Computed values

RbTlSbF$_5$ [Cm] / r2SCAN+rVV10 / V/N: 17.8 Å³/atom
CsW2O6 [Imma] / r2SCAN+U / V/N: 15.4 Å³/atom
Tl$_2$HgF$_4$ [P4/mmm] / r2SCAN / V/N: 21.6 Å³/atom
Cs$_2$Ag$_2$TiTe$_4$ [P4$_2$/mcm] / PBE / V/N: 37.3 Å³/atom
KTcF$_5$ [C2/c] / r2SCAN+rVV10 / V/N: 14.7 Å³/atom
Rb$_4$O$_{15}$ [P1] / r2SCAN / V/N: 17.4 Å³/atom
ThIn [Cmcm] / r2SCAN / V/N: 30.3 Å³/atom; vs observed: ThIn (Pbcm): volume = 29.22 Å³/atom (diffraction)
NbVOCl$_5$ [Cc] / PBE / V/N: 25.3 Å³/atom
C15 ScFe$_2$ / r2SCAN / V/N: 14.5 Å³/atom; vs observed: volume = 14.53 Å³/atom (diffraction)
Sr4FeSnO8 [P4/mmm] / r2SCAN / V/N: 14.0 Å³/atom
RbSbSe$_3$ [P$\bar{1}$] / optB86b-vdW / V/N: 31.5 Å³/atom
Rb$_2$FeF$_6$ [I4/mmm] / r2SCAN / V/N: 17.0 Å³/atom
Li$_4$Sn [Imma] / r2SCAN / V/N: 18.6 Å³/atom
IrIn$_2$ [Fddd] / r2SCAN / V/N: 20.0 Å³/atom
TlFeCl$_4$ [Cm] / r2SCAN+U+rVV10 / V/N: 26.7 Å³/atom
Tl$_2$Hg$_3$S$_4$ [C2/c] / r2SCAN+rVV10 / V/N: 25.4 Å³/atom; vs observed: volume = 25.07 Å³/atom (293 K, diffraction)